Simulation summary

## TaMoSSe$_3$ (space group P3m1, #156), biaxially strained by +1% in the (0001) plane
PBE+D3(BJ) results
out-of-plane strain ε$_⊥$ for the (0001) orientation: -0.307 %

## SrTiO$_3$ (space group R3m, #160)
DFT (PBEsol) results
calculated VBM–CBM gap: 1.90 eV
experimental value: SrTiO3 (cubic perovskite, Pm-3m): band gap 3.25 eV

## HfZrSnO6 (space group P3m1)
DFT (PBE) results
enthalpy of formation: -2.75 eV/atom

## NbW$_2$ (space group I4/mmm, #139), biaxially strained by -0.8% in the (001) plane
DFT (PBEsol) results
calculated VBM–CBM gap: 0.00 eV

## Sn$_2$SSe$_3$ (space group C2/m, #12), biaxially strained by +2% in the (100) plane
PBE+D3(BJ) results
a-axis length: 24.22 Å
cell length b: 3.877 Å
c: 6.705 Å
ρ: 5.556 g/cm3
mean NN distance: 2.698 Å
shortest Se–neighbor distance in the first coordination shell: 2.734 Å

## Ti$_2$CN (space group R-3m, #166), under biaxial strain of -3% in the (0001) plane, other dimensions fixed
CHGNet 0.3.0 (machine-learned potential) results
elastic strain energy: 33.43 meV atom⁻¹
avg. in-plane stress (+ = tension): -20.12 GPa

## Cd2Hg3SeTe4 (space group Imm2)
DFT (PBE) results
enthalpy of formation: -0.30 eV/atom

## CaF2-type CoSi$_2$, +1% [111] uniaxial strain
DFT (PBE) results
DOS within ~0.2 eV of E$_F$: 0.351 states/eV per atom
average Fermi velocity: 7.346 10⁵ m/s
elastic strain energy: 0.963 meV atom⁻¹
uniaxial stress (tension positive): 2.323 GPa

## Tl$_3$AsSe$_3$ (space group R3m, #160)
GLLB-SC results
conduction-band effective mass: 0.37 m_e

## Co$_3$NiSi$_8$ (space group Cmmm, #65), biaxially strained by -4.5% in the (001) plane
DFT (PBEsol) results
a-axis length: 7.199 Å
cell length b: 10.17 Å
c: 3.896 Å
ρ: 5.359 g/cm3
mean NN distance: 2.223 Å
shortest Co–neighbor distance in the first coordination shell: 2.216 Å

## MgZn$_2$O$_3$ (space group P3m1, #156), under biaxial strain of +1.5% in the (0001) plane, other dimensions fixed
vdW-DF-cx results
elastic strain energy: 4.632 meV atom⁻¹
avg. in-plane stress (+ = tension): 4.052 GPa

## Zr2HfO6 (space group P-3m1), on the lattice of Zr2TiO6
LAK results
calculated smallest direct gap: 4.585 eV

## Mg$_3$Zn$_2$O$_5$ (space group R-3m, #166), at p = 4 GPa
HSE06 hybrid DFT results
calculated VBM–CBM gap: 4.16 eV

## InGa$_2$Al$_3$P$_6$ (space group Pm, #6)
DFT (PBEsol) results
calculated VBM–CBM gap: 1.40 eV

## 2H-AlN, biaxially strained by +1.6% in the (10-10) plane
DFT (PBEsol) results
total (electronic + ionic) dielectric constant: 8.8
experimental value: unstrained AlN (wurtzite, P63mc): static permittivity 9.14 (average)

## Hf$_2$ZrNbO$_8$ (space group Amm2, #38)
DFT (PBEsol) results
atomic volume: 10.8 Å³/atom

## BaPbTi$_2$O$_6$ (space group P4/mmm, #123)
DFT (PBE) results
enthalpy of formation: -2.71 eV/atom

## InScAl$_2$O$_6$ (space group I-42m, #121)
DFT (PBEsol) results
enthalpy of formation: -2.67 eV/atom

## pyrochlore AgTaO$_3$, biaxially strained by +1.2% in the (110) plane
r2SCAN meta-GGA results
remark: doubtful
harmonic mean of the directional hole effective masses: 1.135 m_e

## LiPbN (space group P4$_2$/mmc, #131), at p = 6 GPa
r2SCAN+rVV10 results
DOS within ~0.2 eV of E$_F$: 0.214 states/eV per atom

## Pb$_2$ScSbO$_6$ (space group Amm2, #38)
SevenNet-l3i5+D3(BJ) (machine-learned potential) results
remark: without LO-TO splitting
highest Γ-point phonon frequency: 707 cm⁻¹

## LiMnOF3 (space group P21)
r2SCAN meta-GGA results
largest on-site spin moment: 2.900 μ_B

## Ca3F2Br4 (space group I4/mmm)
DFT (PBE) results
conduction-band effective mass: 0.60 m_e

## In$_4$NSb$_3$ (space group P-4m2, #115)
DFT-LDA results
enthalpy of formation: 0.09 eV/atom

## Cu$_6$SeTe$_5$ (space group P3m1, #156), at p = 1.5 GPa
r2SCAN meta-GGA results
calculated VBM–CBM gap: 0.00 eV

## spinel Mg$_2$VO$_4$
DFT-LDA results
shear modulus (VRH average): 80.24 GPa
Young's modulus (Voigt–Reuss–Hill average): 209.6 GPa
elastic stiffness c11: 269.0 GPa
elastic stiffness c12: 136.0 GPa
elastic stiffness c44: 90.97 GPa
largest on-site spin moment: 0.920 μ_B

## Pb$_2$HfTiO$_6$ (space group P4/mmm, #123)
DFT (PBEsol) results
a-axis length: 4.035 Å
c: 7.984 Å
ρ: 9.410 g/cm3
mean NN distance: 2.137 Å

## Ti2CoCu (space group P4/mmm), +2.25% shear strain between [100] and [001]
DFT (PBEsol) results
remark: doubtful
largest on-site spin moment: 0.474 μ_B

## ZrTiVN (space group P-6m2, #187), under biaxial strain of -3% in the (0001) plane, other dimensions fixed
DFT (PBEsol) results
mean NN distance: 2.281 Å
shortest Zr–neighbor distance in the first coordination shell: 2.213 Å
longest Zr–neighbour distance in the first coordination sphere: 2.213 Å

## Ga$_4$SeS$_3$, two-dimensional (2D) nanosheet, uniaxially strained in-plane by +1.6%, normal to a shortest lattice vector, remaining dimensions unchanged
r2SCAN+D3(BJ) results
conduction-band effective mass: 0.21 m_e

## 14H-SiC (space group P3m1, #156), +0.8% [11-20] uniaxial strain
DFT (PBEsol) results
a-axis length: 3.083 Å
c: 35.24 Å
ρ: 3.198 g/cm3
mean NN distance: 1.887 Å
shortest Si–neighbor distance in the first coordination shell: 1.886 Å
longest Si–neighbour distance in the first coordination sphere: 1.895 Å
experimental value: unstrained SiC (P3m1): a = 3.08, c = 35.277 Å (diffraction); unstrained SiC (phase not stated): density 3.2 g/cm³ (fibre)

## cubic VFeSb
PET-OMat-S (machine-learned potential) results
remark: without LO-TO splitting
highest Γ-point phonon frequency: 276 cm⁻¹